crystal & space group & case & measured & method & remark & result \\
\hline
Nb3Co2Cu & P-3m1 & +2% uniaxial strain along [11-20] & - & MACE-MPA-0 (machine-learned potential) & - & lowest zone-centre optic mode frequency (negative when imaginary) 72.01 1/cm \\
Li2Ta2SeS3 & P3m1 & - & - & HSE & - & theoretical lowest direct bandgap 1.765 eV \\
tetragonal Ru$_2$SiTa & P4/mmm & - & - & PET-OMAD-S (machine-learned potential) & - & lowest zone-centre optic mode frequency (negative when imaginary) 127.2 1/cm \\
monoclinic silicon(IV) oxide & C2 & -1.5% uniaxial deformation along [100] & unstrained SiO2 (P3221): volume = 12.58 Å³/atom (298 K, diffraction) & CHGNet 0.3.0 (machine-learned potential) & - & cell volume per atom 17.4 Å³/atom \\
K2SnGeBr6 & R3 & - & - & HSE & - & theoretical VBM–CBM gap 1.55 eV \\
tetragonal indium orthophosphate & I4$_1$/amd & - & InPO4 (Cmcm): volume = 11.75 Å³/atom (diffraction) & N12 & - & cell volume per atom 10.8 Å³/atom \\
orthorhombic Fe$_3$NbRu$_3$Ta$_2$Ti$_3$ & Cmm2 & - & - & r2SCAN+rVV10 & - & magnetic moment per atom 0.22 μB/atom \\
tetragonal HgSe$_4$SiTl$_2$ & I-42m & external pressure of 1 GPa & - & HLE16 & - & theoretical lowest direct bandgap 1.799 eV \\
CdAl2Te2Se2 & C2 & - & - & WC & doubtful: it includes the strain energy of another functional's geometry & ΔE$_f$ -0.58 eV atom⁻¹ \\
monoclinic Ge$_3$S$_5$Se & Cm & - & - & rVV10 & without LO-TO splitting & highest phonon wavenumber at q = 0 (without LO–TO splitting) 350 1/cm \\
NaHgI3 & C2/m & - & - & r2SCAN+SOC & - & ΔE$_f$ -0.93 eV atom⁻¹ \\
tetragonal GeHfLa & P4/nmm & - & - & PET-OMat-S (machine-learned potential) & - & lowest zone-centre optic mode frequency (negative when imaginary) 72.98 1/cm \\
rhombohedral CdO$_6$SiY$_2$ & R-3 & - & - & HSE & - & ΔE$_f$ -2.84 eV atom⁻¹ \\
rhombohedral CaPt$_3$SrZn & R3m & +1.5% uniaxial deformation along [1-100] & - & GGA-PBEsol & without LO-TO splitting & highest phonon wavenumber at q = 0 (without LO–TO splitting) 227 1/cm \\
cubic CaKNaSn & F-43m & - & - & GGA-PBEsol & without LO-TO splitting & highest phonon wavenumber at q = 0 (without LO–TO splitting) 152 1/cm \\
cubic CdPdRhZn & F-43m & - & - & PET-MAD-S 1.6 (machine-learned potential) & - & polycrystalline longitudinal sound velocity 4.439 km/s; aggregate shear-wave velocity V$_S$ 2.171 km/s; Θ$_D$ (elastic) 293.9 K \\
triclinic BiBr$_3$Cl$_3$Li$_2$Rb & P1 & (100) biaxial strain, ε = -0.5% & - & HISS & - & theoretical VBM–CBM gap 4.81 eV \\
Lu2H2ClI3 & P3m1 & - & - & HSE06+D3 & - & theoretical VBM–CBM gap 4.05 eV \\
rhombohedral scandium(III) iodide & R-3 & - & - & r²SCAN & - & theoretical VBM–CBM gap 2.39 eV \\
monoclinic SeSr$_6$Te$_5$ & C2/m & - & - & GGA-PBEsol & - & hole conductivity effective mass (directional harmonic mean) 0.341 m_0; G$_{Hill}$ 22.81 GPa; Hill-averaged Young's modulus 56.75 GPa; Poisson's ratio (Voigt–Reuss–Hill average) 0.244; polycrystalline longitudinal sound velocity 3.700 km/s \\
rhombohedral platinum trifluoride & R-3c & - & - & GGA-PBEsol & - & cell volume per atom 13.9 Å³/atom \\
monoclinic Cl$_6$HgPdTl$_2$ & C2/m & +4.5% shear deformation between [001] and [010] & - & r²SCAN & - & lowest zone-centre optic mode frequency (negative when imaginary) 26.72 1/cm; average electronic part of the relative permittivity 4.029; isotropically averaged refractive index n(λ → ∞) 2.007 \\
rhombohedral Cu$_2$NiSr & R3m & - & - & LAK & - & density of states N(E) averaged over approximately E$_F$ ± 0.2 eV 0.449 states/eV per atom; average Fermi velocity 5.525 10⁵ m/s \\
orthorhombic AsGa$_3$N$_2$ & Cmc2$_1$ & - & - & HSE & - & cell volume per atom 14.4 Å³/atom \\